Task: estimate the PET-OMat-S (machine-learned potential) result for orthorhombic Al3Ga2PAs4 in #44 (remark: without LO-TO splitting).
Answer: top zone-centre optical mode 408 cm-1

Task: estimate the SOGGA11 result for cubic CuMn2O4 (copper manganite) in #227 (spins parallel).
Answer: net spin moment 0.7 Bohr magnetons per atom

Task: estimate the r²SCAN result for cubic TaBiMgBaO6 in #216.
Answer: atomic volume 13 Å³ per atom

Q: What does PBEsol give for monoclinic ScLuGe2O7 in #5 (remark: doubtful)?
A: The harmonic mean of the directional hole effective masses is 2.415 mₑ.

Q: What does r2SCANh give for CuInS2 in Aem2 (remark: doubtful: it includes the strain energy of another functional's geometry)?
A: The relative energy vs. I-42d ordering is 38.47 meV per atom.

Task: estimate the LDA result for tetragonal Sn4SSe2Te in #123.
Answer: calculated band gap 0.0 eV

Task: estimate the r²SCAN result for Ca5P8 in C2/m (+1% biaxial strain in the (001) plane).
Answer: conduction-band effective mass 0.50 mₑ

Task: estimate the r²SCAN result for monoclinic Ga5AlIn2P6As2 in #6.
Answer: E_form -0.5 eV per atom

Q: What does PET-OMat-S (machine-learned potential) give for rock-salt mercuric selenide (at 4.5 GPa)?
A: The atomic volume is 23 Å³ per atom.
Experimentally, HgSe (F-43m) at ambient pressure has a volume of 28.07 Å³/atom (diffraction).

Q: What does PBEsol give for monoclinic HgSb2SeSCl2 in #8?
A: The 589 nm reflectivity is 36.39 %, the refractive index at 589 nm is 3.535, the 589 nm extinction coefficient is 1.290, the refractive index at 193 nm is 1.058 and the 193 nm extinction coefficient is 1.723.

Q: What does PBEsol give for trigonal NaFeAlH6 (sodium iron aluminum hydride) in #149 (-1.5% biaxial strain in the (0001) plane) (remark: doubtful)?
A: The harmonic mean of the directional hole effective masses is 7.737 mₑ.

Task: estimate the PET-OMat-S (machine-learned potential) result for orthorhombic MgCd5STe5 in #25.
Answer: atomic volume 34 Å³ per atom